Crystal & Symmetry & System & Functional & Result & measured \\
\hline
La$_2$CCl & R$\bar{3}$m & - & r2SCAN & shear elastic modulus 34 GPa; Young modulus 88 GPa & - \\
Zr$_3$Ba$_4$O$_{10}$ & I4/mmm & - & r2SCAN+rVV10 & net spin moment 0.00 μ_B/atom & - \\
Au$_2$MgGeSe$_4$ & I$\bar{4}$ & - & r2SCAN+rVV10 & E$_f$ -0.36 eV atom⁻¹ & - \\
AlSiP & R3m & - & r2SCAN & mean atomic volume 20.5 Å³/atom & - \\
WBi$_2$O$_6$ & Aea2 & (110) slab & r2SCAN & surface formation energy 0.57 J m-2 & - \\
Cu2 Nd1 Si2 & #139 & - & r2SCAN & spectral width of the hyperbolic region 0.00 eV; C* 4; L* value 75; CIELAB a* 4; b* 1; minimum plasma energy over polarizations 5.21 eV & - \\
CsHgI3 & Pmma & - & HSE06 & theoretical band gap E$_g$ 2.54 eV & - \\
MnWO4 & P2/c & - & Boltzmann equation in r2SCAN+U & off-diagonal share of the phonon thermal conductivity at room temperature in an r2SCAN+U BTE calculation 5.42 %; mean relative phonon linewidth at room temperature (r2SCAN+U) 1.9 % & - \\
PdAg$_2$O$_2$ & Immm & - & strained cells' stresses (r2SCAN) & longitudinal modulus M passed to AMSET 133 GPa & - \\
ordered CdSe$_{0.5}$S$_{0.5}$ & Pna2$_1$ & temperature: 600, bands: hse06, carriers: electrons, doping: 19 & AMSET without the carriers' screening of phonons (r2SCAN's bands fitted to HSE06's, with spin-orbit coupling) & Seebeck coefficient calculated with AMSET at 600 K and an electron concentration of 10¹⁹ cm⁻³ -159 μV K⁻¹; peak n-type thermoelectric power factor S²σ at 600 K from AMSET 3.4 μW/(cm K²); (S²σ)_max along the best-performing axis (n-type, T = 600 K, AMSET) 3.6 μW/(cm K²); thermoelectric power factor (PF) anisotropy ratio, best/worst axis, with electron doping optimised for the best axis (AMSET, T = 600 K) 1.1; zT_max (n-type, 600 K, assumed κ$_{lat}$) 0.17 & - \\
Hf$_3$SiO$_8$ & I$\bar{4}$2m & - & r2SCAN & net spin moment 0.00 μ_B/atom & - \\
ZrNa$_2$Se$_3$ & C2/m & - & DD-RSH-CAM with spin-orbit coupling & theoretical DD-RSH-CAM minimum direct gap minus fundamental gap 0.26 eV & - \\
V$_4$C$_3$ & Cmmm & - & r2SCAN with the coupling to phonons & Sommerfeld coefficient γ (r2SCAN, SOC-corrected where applicable) 15.82 mJ/(mol K²) & - \\
ZnHg$_2$S$_3$ & Cmc2$_1$ & gap: HSE06, wavelength: 589, thickness: 500 & r2SCAN with independent particles and HSE06's gap & polarization anisotropy of the absorption onset 0.13 eV; α(589 nm) 6.59 per μm; theoretical maximum solar cell efficiency for a film 500 nm thick 31.7 %; high-frequency dielectric constant ε$_∞$ in the independent-particle approximation 6.80 & - \\
Ir$_3$Fe$_5$ & R$\bar{3}$m & (10$\bar{1}$1) slab & r2SCAN+rVV10 & surface formation energy 2.50 J m-2 & - \\
takedaite (Ca$_3$B$_2$O$_6$) & - & - & r2SCAN, harmonic & r2SCAN wavenumber of the lowest Γ-point optical phonon (negative when imaginary) 78 cm^-1; r2SCAN maximum zone-center phonon frequency without the nonanalytic correction 1275 cm^-1; r2SCAN minimum phonon frequency ω$_{min}$ over cell-doubling modes (< 0 if imaginary) 30 cm^-1; largest-magnitude imaginary frequency in the r2SCAN phonon spectrum (shown as negative, 0 if none) 0 cm^-1; phonon cutoff frequency from r2SCAN 1370 cm^-1; average phonon frequency ⟨ω⟩ calculated with r2SCAN 481 cm^-1 & - \\
MoCa$_3$O$_6$ & R$\bar{3}$ & - & r2SCANh & clamped-ion dielectric permittivity ε(∞) 3.81; wavenumber of the lowest optical phonon at the Γ point 113 cm^-1; highest phonon frequency at Γ with the non-analytical term correction 796 cm^-1 & - \\
Ga$_2$BaO$_4$ & P6$_3$ & - & HSE06 & mean atomic volume 15.8 Å³/atom & - \\
Hg3(AsO4)2 & P21/c & - & r2SCAN & mean atomic volume 14.8 Å³/atom & volume 14.58 Å³/atom (298 K, diffraction) \\
Al$_4$Fe$_3$Mn & I4/mmm & - & Meep, on r2SCAN & WGP extinction ratio at 193 nm 25.1 dB; wire-grid transmission for the passed polarisation at 193 nm 30 % & - \\
CdCuAgSiSe$_4$ & I$\bar{4}$ & - & HSE06+D3 & theoretical E$_g$ (direct) 1.54 eV; theoretical band gap with SOC 1.47 eV; ρ 5.64 g cm⁻³; decomposition energy ΔE$_d$ (compound minus competing phases) 15 meV per atom & - \\
Ni$_2$SrP$_4$ & Fddd & - & r2SCAN & minimum over directions of the phonon-limited resistivity ρ at room temperature (r2SCAN, with SOC correction if any) 33.92 μΩ cm & - \\
ordered Hg$_{0.25}$Zn$_{0.75}$Te & I$\bar{4}$2m & (001) slab & r2SCAN & surface formation energy 0.39 J m-2 & - \\
Sn$_4$Rh$_6$Ac & P$\bar{6}$m2 & - & r2SCAN & shear elastic modulus 55 GPa; Young modulus 148 GPa & - \\
ScMgBO$_4$ & Pnma & temperature: 300 & Boltzmann equation in PET-MAD, on a structure that the potential relaxed and DFT didn't & fractional contribution of the wave-like channel to κ$_{ph}$ at room temperature from the BTE using a machine-learning potential (MLP) 13.23 %; fractional four-phonon scattering rate Γ$_4$/Γ$_{tot}$ of heat-carrying phonons at room temperature from the Boltzmann transport equation (BTE) using an ML interatomic potential 9.0 %; MFP below which phonons contribute 50% of κ$_{lat}$ at room temperature (ML potential, BTE) 11.3 nm; a-axis lattice thermal conductivity at room temperature (BTE, machine-learned potential) 3.78 W/m·K; κ$_{lat}$ along the b axis at room temperature from the phonon Boltzmann equation with a machine-learned potential 7.63 W/m·K; lattice thermal conductivity κ$_L$ in the c direction at room temperature from the phonon BTE with a machine learning interatomic potential 4.00 W/m·K & - \\
CuHfGeAs & P4/nmm & - & r2SCAN, with independent particles & film k at 365 nm 2.36; film n at 365 nm 3.28 & - \\
BiLa$_2$N & P4/nmm & - & r2SCAN+rVV10 & ρ 7.56 g cm⁻³; decomposition energy ΔE$_d$ (compound minus competing phases) -47 meV per atom; cohesive energy of the solid 5.46 eV atom⁻¹; total DOS at the Fermi energy 0.06 per eV per atom & - \\
VCu$_3$Se$_4$ & P$\bar{4}$3m & (100) slab & r2SCAN+rVV10 & surface formation energy 0.64 J m-2 & - \\
CaO & - & - & HSE06 & E$_f$ -3.00 eV atom⁻¹ & formation enthalpy -635 kJ/mol (298 K, Kubaschewski thermochemical tables) \\
Cu$_{10}$LaBa & Pmmm & wavelength: 555, thickness: 200 & PBEsol & b* 0.0; C* 3; flat-surface absorptance averaged over the solar spectrum 33 %; visible light transmittance of a film 200 nm thick 0.00 %; spectral width of the hyperbolic region 0.00 eV; polarization-dependent reflectance difference (555 nm) 12 points & - \\
Ac$_4$GeSe$_3$ & R$\bar{3}$m & - & r2SCAN, from the Fermi surface & mean intraband plasma frequency 3.05 eV & - \\
InAsSe3 & Cmc21 & - & HSE06+D3 & mean atomic volume 23.3 Å³/atom & - \\